First-principles data

C5H8N4O4 (Cc), at 6 GPa / SevenNet-0+D3(BJ) (machine-learned potential) (remark: doubtful: it relaxed to a cell whose proportions differ from the given one's by over 8%) / min. optical phonon freq. at Γ (imag. as negative): 74.23 cm⁻¹
Ti5MoFe6 (Immm) / SevenNet-0 (machine-learned potential) (remark: doubtful: it relaxed to a cell whose proportions differ from the given one's by over 8%) / atomic volume: 13.1 A^3/atom
rhombohedral chromium(III) chloride / rev-vdW-DF2 (remark: doubtful) / conduction-band effective mass: 2.52 m0
FeGe2 (I4/mcm) / SCAN+rVV10 / DOS near EF (about ±0.2 eV): 0.365 states/eV per atom / spin polarization near the Fermi level: 1.20 % / largest local magnetic moment (spin contribution): 1.672 μ_B; vs expt.: ordered moment = 1 μB (for Fe, 4.2 K, approximate)
gold zinc germanide (AuZn2Ge) (P4/mmm) / GGA-PBEsol / atomic volume: 16.0 A^3/atom
intermetallic TiNb2CoCu6 (P4mm) / PET-OMat-S (machine-learned potential) / min. optical phonon freq. at Γ (imag. as negative): 64.94 cm⁻¹
intermetallic Ca2Co3Cd (R-3m), spins up-up-down / HSE / magnetization M: 0.14 Bohr magnetons per atom
HfV3C3Si (R3m) / MACE-MPA-0 (machine-learned potential) / min. optical phonon freq. at Γ (imag. as negative): 100.1 cm⁻¹
nickel platinum oxide (NiPtO4) (P-3m1), -3% uniaxial strain along [0001], other dimensions held / HSE / calculated energy band gap: 1.25 eV
gamma-nickel orthosilicate, at 5 GPa / mBJ / largest local magnetic moment (spin contribution): 1.775 μ_B; vs expt.: Ni2SiO4 (Pnma): ordered moment = 2.08 μB (for Ni, the larger of two sites' moments, at 2 K, by neutron diffraction, on a powder)
Mg6S5Te (C2) / GGA-PBEsol / atomic volume: 24.1 A^3/atom
cesium lithium silver fluoride (CsLiAgF6) (P-31c) / GGA-PBEsol / ΔEf: -1.82 eV/atom
ZrMoCN (R3m) / PET-MAD-S 1.6 (machine-learned potential) (remark: without LO-TO splitting) / highest Γ-point phonon frequency: 621 cm⁻¹
ruthenium tetroxide (C2/c) / HSE06+D3 / calculated energy band gap: 3.88 eV
ordered Si0.5Sn0.5 (I-4) / MS2 / atomic volume: 26.6 A^3/atom
intermetallic IrNiCu2 (C2/m), +2% biaxial strain in the (100) plane / vdW-DF-cx / calculated energy band gap: 0.00 eV